ZnO (R3m) | PET-OMAD-S (machine-learned potential) | volume 11.8 Å³ per atom [observed: ZnO (P63mc): volume = 11.90 Å³/atom (293 K, diffraction)]
PbCd4SeTe4 (I4/mmm) | GGA-PBEsol | lowest optical phonon at the zone centre (negative if imaginary) 24.88 cm⁻¹
monoclinic ZnTeO₄ (P2/c), under 12 GPa | GGA-PBEsol | volume 10.4 Å³ per atom
NbIr (P4/mmm), -1% uniaxial strain along [100] | HSE06 | volume 15.5 Å³ per atom [observed: unstrained NbIr (P4/mmm): volume = 15.65 Å³/atom (diffraction)]
orthorhombic TiV₂C₂ (Immm) | PET-OMAD-S (machine-learned potential) | volume 10.8 Å³ per atom
monoclinic HfSe₂Br₂ (C2/m) | r²SCAN+D3(BJ) | energy of formation -1.35 eV per atom
BiSBr (P-1) | PET-OMAD-S+D3(BJ) (machine-learned potential) | highest zone-centre vibration of the computed cell 287.4 cm⁻¹
rhombohedral CuGePSe (R3m) | r²SCAN (remark: metallic, and in good metals electrons carry most of the heat; the lattice part leaves out scattering by electrons, so may be too high) | lowest optical phonon at the zone centre (negative if imaginary) 64.25 cm⁻¹ | mean lattice thermal conductivity at 300 K 15.00 W/(m K) | lattice thermal conductivity across the c axis at 300 K 16.05 W/(m K) | mean lattice thermal conductivity at 300 K with a single isotope of each element 15.58 W/(m K)